{"formula": "SrPdAl3", "sg": "I4mm", "case": "+3.38% shear, axes [001] and [110]", "xc": "HISS", "theoretical band gap [eV]": 0.00}
{"formula": "ScGa3Al2N6", "sg": "P-4m2", "xc": "HSE06 hybrid DFT", "theoretical band gap [eV]": 3.65}
{"formula": "Tl2PdHgCl6", "sg": "C2/m", "case": "+1.5% shear, axes [001] and [010]", "xc": "DFT (PBEsol)", "theoretical band gap [eV]": 1.38}
{"formula": "InGa2AlSb4", "sg": "Amm2", "xc": "DFT (PBEsol)", "remark": "doubtful: the gap is so narrow that the bands may be crossed or inverted", "theoretical band gap [eV]": 0.04}
{"formula": "CdSiPSb", "sg": "I2_12_12_1", "xc": "HSE06 hybrid DFT", "theoretical band gap [eV]": 1.10}
{"formula": "GeH (germanium monohydride)", "sg": "R-3m", "case": "at the lattice parameters of SiH", "xc": "CAM-B3LYP", "theoretical band gap [eV]": 5.00}
{"formula": "V3W5", "sg": "Im-3m", "case": "+1.5% equibiaxial strain in (110), other strain components zero", "xc": "HSE06 hybrid DFT", "theoretical band gap [eV]": 0.00}
{"formula": "Ru7Ir", "sg": "Cmm2", "xc": "LAK", "theoretical band gap [eV]": 0.00}
{"formula": "Hf2Ti3NbN6", "sg": "P-3m1", "xc": "DFT-LDA", "theoretical band gap [eV]": 0.00}
{"formula": "Ta2Ti2CN", "sg": "Imm2", "xc": "r2SCAN meta-GGA", "theoretical band gap [eV]": 0.00}
{"formula": "YN (yttrium mononitride)", "sg": "P6_3/mmc", "xc": "HSE06 hybrid DFT", "theoretical band gap [eV]": 1.68, "experiment": "YN (Fm-3m): band gap = 1.5 eV"}
{"formula": "YLiSTe", "sg": "R-3m", "xc": "PBE0-1/3", "theoretical band gap [eV]": 4.03}
{"formula": "InHCl", "sg": "I4/mmm", "case": "pressure: 6 GPa", "xc": "HISS", "theoretical band gap [eV]": 2.84}
{"formula": "Ca3GeS4", "sg": "Pmm2", "xc": "DFT (PBEsol)", "theoretical band gap [eV]": 1.14}
{"formula": "VNi2Ag", "sg": "P4/mmm", "xc": "PBEsol+DMFT", "theoretical band gap [eV]": 0.00}
{"formula": "MgZn2O3", "sg": "P3m1", "case": "pressure: 10 GPa", "xc": "HSE06 hybrid DFT", "theoretical band gap [eV]": 3.14, "experiment": "MgZn2O3 (alloy, P63mc): band gap = 3.99 eV (film, optical transmission)"}
{"formula": "BaLaPd2Ga2", "sg": "P-3m1", "xc": "HSE06 hybrid DFT", "theoretical band gap [eV]": 0.00}
{"formula": "Ba2SnPbO6", "sg": "C2/m", "case": "+2% strain applied along the [100] axis", "xc": "HSE06 hybrid DFT", "theoretical band gap [eV]": 1.28}
{"formula": "SnPbGe2", "sg": "Pmc2_1", "case": "+1.6% equibiaxial strain in (001), other strain components zero", "xc": "r2SCAN meta-GGA", "theoretical band gap [eV]": 0.00}
{"formula": "MgCd2HgS4", "sg": "Pm", "case": "uniaxial strain ∥ [001]: +2.4%, transverse dimensions constant", "xc": "DD-RSH-CAM", "theoretical band gap [eV]": 2.59}
{"formula": "HgCd2S2Se", "sg": "R3m", "xc": "HSE06 hybrid DFT", "theoretical band gap [eV]": 0.93}
{"formula": "ScLuTe3", "sg": "Cmc21", "xc": "HSE06+D3(BJ)", "theoretical band gap [eV]": 0.99}
{"formula": "Ge2SSeTe2", "sg": "Pm", "xc": "LDA+SOC", "theoretical band gap [eV]": 0.00}
{"formula": "Ca2SF2", "sg": "I4/mmm", "xc": "DFT (PBEsol)", "theoretical band gap [eV]": 3.18}
{"formula": "ZnO", "sg": "F-43m", "xc": "GLLB-SC", "theoretical band gap [eV]": 2.18, "experiment": "band gap = 3.27 eV (zinc blende)"}
{"formula": "ZrTaAl4", "sg": "F-43m", "xc": "HSE06 hybrid DFT", "theoretical band gap [eV]": 0.00}
{"formula": "MgZnSSe", "sg": "P6_3mc", "case": "pressure: 4 GPa", "xc": "GLLB-SC", "theoretical band gap [eV]": 3.68}
{"formula": "TiSi4C5", "sg": "I-4", "case": "(001) in-plane biaxial strain of +3.6%", "xc": "r2SCANh", "theoretical band gap [eV]": 2.74}
{"formula": "B1 indium(II) selenide", "case": "(001) in-plane biaxial strain of +2.25%", "xc": "optB88-vdW", "theoretical band gap [eV]": 0.00, "experiment": "unstrained InSe (phase not stated): band gap = 1.19 eV (single crystal, 293 K)"}
{"formula": "BaO (barium monoxide)", "sg": "P6_3/mmc", "xc": "DFT-LDA", "theoretical band gap [eV]": 2.02, "experiment": "BaO (Fm-3m): band gap = 4.2 eV (single crystal)"}
{"formula": "Hf6ZrTiPd4", "sg": "I4mm", "xc": "HSE03", "theoretical band gap [eV]": 0.00}
{"formula": "BiSO", "sg": "I4/mmm", "xc": "DD-PBE0", "theoretical band gap [eV]": 0.99}